Calculated properties

| Formula | Symmetry | Method | Atomic volume [Å³/atom] | measured |
|---|---|---|---|---|
| tetragonal NbRuRhGe | I-4m2 | DFT (r2SCAN) | 14.7 | - |
| triclinic AgGaIBr3 | P1 | r2SCAN+rVV10 | 33.0 | - |
| orthorhombic Ca5In2P6 | Pbam | DFT (r2SCAN) | 23.4 | - |
| orthorhombic SrSn | Cmcm | DFT (r2SCAN) | 34.9 | - |
| cubic Li4LaCu3F12 | Im-3 | DFT (r2SCAN) | 10.3 | - |
| trigonal Pt2InTe3 | P-3m1 | r2SCAN+rVV10 | 24.8 | - |
| monoclinic LiBaPuS3 | P2_1/m | r2SCAN+rVV10 | 25.4 | - |
| rhombohedral Gd6AmO12 | R-3 | DFT (r2SCAN) | 14.6 | - |
| CaAuIn3 | I4mm | DFT (r2SCAN) | 25.2 | - |
| tetragonal Ni2RhGa3 | P4/mmm | DFT (r2SCAN) | 12.5 | - |
| ZnIn2GeO6 | R3 | DFT (r2SCAN) | 11.2 | - |
| Mn2TaO5 | Cmcm | r2SCAN+U | 12.7 | - |
| orthorhombic Ag4Ga | Fdd2 | DFT (r2SCAN) | 17.1 | - |
| orthorhombic CsZnScTe3 | Cmcm | r2SCAN+rVV10 | 33.4 | - |
| BaNiGe | C2/m | DFT (r2SCAN) | 25.3 | BaNiGe (Pnma): volume 25.03 Å³/atom (293 K, diffraction) |
| monoclinic C6H6AgNO3S | P2_1/c | r2SCAN+rVV10 | 10.2 | volume 10.59 Å³/atom (293 K, diffraction) |